hexagonal yttrium indate [P63cm] by r2SCAN → electronic permittivity 4.05
C15 HfV2 [Fd-3m] by vdW-DF3-opt2 → energy of formation 0.03 eV per atom
zirconium tin carbide MAX phase by rVV10 → isotropic shear modulus 78.5 GPa, isotropic Young's modulus 195 GPa, isotropic Poisson's ratio 0.242, elastic constant C11 218 GPa, elastic constant C12 63.1 GPa, elastic constant C13 86.8 GPa [observed: Young's modulus = 178 GPa (211 MAX phase)]
calcium acetylide [I4/mmm] by HSE06 → calculated least direct gap 3.79 eV
A15 Ti3Ir by PBE0 → spin moment of Ti 0.45 μB
Y5Pb3 [P63/mcm] by r2SCAN → net moment 0.05 μB per atom
copper zinc tin sulfide [I-4] by SCAN → volume 19.7 Å³ per atom [observed: volume = 20.02 Å³/atom (293 K, diffraction)]
dithallium tritelluride [Cc] by vdW-DF2 → calculated band gap 0.51 eV [observed: Tl2Te3 (C2/c): band gap = 0.7 eV]
FeBr2 [P-3m1] by r2SCAN+D4 → energy of formation -0.72 eV per atom [observed: formation enthalpy = -249.8 kJ/mol (298 K)]
δ-yttrium sesquisulfide by PBE+D3 → volume 23.2 Å³ per atom [observed: volume = 23.57 Å³/atom (293 K, diffraction)]
dicopper antimonide [P4/nmm] by optB88-vdW → volume 16.8 Å³ per atom [observed: volume = 16.28 Å³/atom (diffraction)]
paraelectric antimony sulfide iodide by optB88-vdW → lattice constant a 8.654 Å, lattice constant b 4.116 Å, lattice constant c 10.363 Å [observed: a = 8.52, b = 4.1, c = 10.13 Å (diffraction, on the paper's own axes)]
orthorhombic silicon monophosphide [Cmc21], geometry optimized at the r²SCAN+rVV10 level by HSE06 → calculated band gap 1.89 eV [observed: band gap = 1.71 eV]
iridium by PBE → net moment 0.00 μB per atom
thio-LISICON Li4GeS4, at the r2SCAN geometry by an optimally tuned hybrid with spin-orbit coupling → calculated least direct gap 4.71 eV [observed: band gap = 4.13 eV (orthorhombic)]
zinc-blende beryllium sulphide by OFR2 → lattice constant a 4.864 Å [observed: a = 4.85 Å (zincblende, 298 K)]